Computed values

When the (100) surface of Ti5Co (Cmcm, No. 63) (spin-unpolarized) is calculated with r2SCAN, the E_vac − E_F is 3.14 eV.

When the (001) surface of C22H4O2F8 (P-1, No. 2) is calculated with r2SCAN+rVV10, the surface energy is 0.11 J/m2.

We ran r2SCAN on the (001) surface of PrCoSi (P4/nmm, No. 129) and found that its surface energy is 0.46 J/m2.

When Sc4AuAl3 (P4/mmm) is calculated with r2SCAN, the V/N is 19.3 Å³/atom.

When Sc4CoNi2 (I4/mmm, No. 139) is calculated with r2SCAN, the total magnetic moment per atom is 0.24 μB per atom.

When ordered BeTe0.5Se0.5 (P-4m2, No. 115) is calculated with derived from G₀W₀@HSE06, the E_g(G0W0) − E_g(HSE06) is 0.76 eV.

When Y2Rh3Al9 (Cmcm, No. 63) is calculated with r2SCAN, the formation energy from the elements is -0.89 eV atom⁻¹.

We ran PBEsol+DMFT at 600 K with a fixed double counting, paramagnetic on TbCoGa4Ge (P4/mmm) (remark: 4f levels left out; 4f moments left out) and found that its paramagnetic DMFT band gap is 0.0 eV, its mass enhancement m*/m from DFT+DMFT is 1.13, its γ per formula unit (DMFT) is 8.7 mJ/(mol K²), its maximum instantaneous local moment along a single axis (DMFT) is 1.36 μ_B and its DMFT long-time local moment along one axis in the paramagnetic state, maximum over sites is 0.13 μ_B.

We ran r2SCAN on the (131) surface of barium metavanadate (C222, No. 21) and found that its surface energy is 0.59 J/m2.

We ran r2SCAN on the (110) surface of Fe4Ni (I4/m, No. 87) and found that its surface energy is 2.56 J/m2.

We ran the RPA on formation and cohesion (on r2SCAN's orbitals) on Cd2TiO4 (Fd-3m, No. 227) (remark: from hcp Ti) and found that its E_f (RPA) is -2.06 eV atom⁻¹.

We ran r2SCAN on TiIrSb (P4/nmm, No. 129) and found that its formation energy from the elements is -0.54 eV atom⁻¹.

We ran HSE06 on Sb4Te3Se3 (R3m) and found that its calculated E_g is 0.35 eV. Measurements on Sb2Se1.5Te1.5 (alloy) find an optical gap of 0.09 eV (optical properties).

We ran AFQMC on the volume (with the RPA's size correction) on Ag3AuS2 (R-3m, No. 166) and found that its bulk modulus from auxiliary-field quantum Monte Carlo is 44.9 GPa, its AFQMC equilibrium volume is 25.31 Å³/atom and its relative AFQMC correction to the equilibrium volume is 1.7 %. Experimentally, Ag3AuS2 (P4132) has a volume of 19.13 Å³/atom (diffraction).

We ran r2SCAN+rVV10 on the (001) surface of C6O2F4 (P21/c) and found that its surface energy is 0.15 J/m2.

We ran r2SCAN on CrO(PO4) (P4/n, No. 85) and found that its μ_0M (r2SCAN) is 0.15 T.